First-principles data

Formula & Symmetry & Case & experimental value & Functional & Remark & Calculated electronic band gap [eV] \\
\hline
diamond-cubic Ge & Fd-3m & - & - & HSE03 & doubtful: the result may owe much to the strain of another method's geometry & 0.17 \\
cubic BTa & Fm-3m & (110)-oriented surface, film thickness 11.4 Å & bulk BTa (Cmcm): band gap 0 eV (a metal, no gap) & PBE & - & 0.00 \\
alpha-Zr & P6$_{3}$/mmc & (11-20)-oriented surface, film thickness 6.4 Å & bulk Zr (hexagonal, P63/mmc): band gap 0 eV (a metal, no gap) & PBEsol & - & 0.00 \\
orthorhombic GeHgSe$_{2}$ & Pmn2$_{1}$ & (100)-oriented surface, film thickness 5.9 Å & - & PBEsol & doubtful & 0.00 \\
Li2GaAlO4 & C2/m & (010) surface, 4.3 Å film & - & HSE06@PBE & - & 3.57 \\
orthorhombic GeO$_{4}$Si & P2$_{1}$2$_{1}$2 & - & - & PBE & - & 2.85 \\
tetragonal Al$_{4}$BiSb$_{3}$ & P-4m2 & - & - & HSE06@PBE & - & 1.39 \\
orthorhombic AgLuSe$_{2}$ & P2$_{1}$2$_{1}$2$_{1}$ & (001)-oriented surface, film thickness 20.1 Å & - & HSE06@PBE & - & 2.24 \\
trigonal SSeV & P3m1 & ultrathin sheet, 4-layer stack & - & LDA & - & 0.00 \\
α-quartz SiO2 & P3221 & - & band gap 9.0 eV (quartz, approximate) & HSE06@PBE & - & 7.53 \\
Mg2SnSiO6 & R3 & - & - & GW (G0W0 from PBE) & - & 5.74 \\
hexagonal Al$_{3}$Th & P6$_{3}$/mmc & - & band gap 0 eV (a metal, no gap) & PBEsol & - & 0.00 \\
monoclinic BrC$_{2}$ILa$_{2}$ & Cm & ultrathin sheet, 2-layer stack & - & PBE+D3(BJ) & - & 0.00 \\
orthorhombic As$_{3}$Ga$_{2}$In & Imm2 & (010)-oriented surface, film thickness 6.2 Å & - & PBEsol & - & 0.20 \\
cubic BaSnO3 & Pm-3m & - & band gap 2.97 eV (cubic perovskite, single crystal, 300 K, STEM-EELS) & PBEsol & - & 0.69 \\
Ni2AuAlSb2 & R3m & (11-20) surface, 4.2 Å film & - & LDA & - & 0.00 \\
trigonal Al$_{2}$AsP & P3m1 & (11-20)-oriented surface, film thickness 6.0 Å & - & HSEsol & - & 1.75 \\
monoclinic PdS$_{4}$Se$_{2}$Ta$_{2}$ & Cm & - & - & PBE+D3(BJ) & - & 0.00 \\
Li2TaNbO6 & R3 & - & - & PBE0@PBE & - & 6.15 \\
orthorhombic Ba$_{4}$O$_{12}$SnTi$_{2}$Zr & Pmm2 & - & - & PBE0 & - & 4.96 \\
trigonal IPZr & P3m1 & ultrathin sheet, 1-layer slab & - & HSE06 & - & 2.35 \\
costibite CoSSb & Pmn2$_{1}$ & (010)-oriented surface, film thickness 9.6 Å & bulk CoSSb (Pbca): band gap 0.69 eV (thermal gap from high-temperature resistivity, Arrhenius fit of resistivity) & LDA & - & 0.00 \\
SrPb2BaHF7 & Amm2 & - & - & LAK & - & 3.57 \\
B1 CsI & - & (110)-oriented surface, film thickness 16.7 Å & bulk CsI (Pm-3m): band gap 6.2 eV & HSE06@PBE & - & 4.33 \\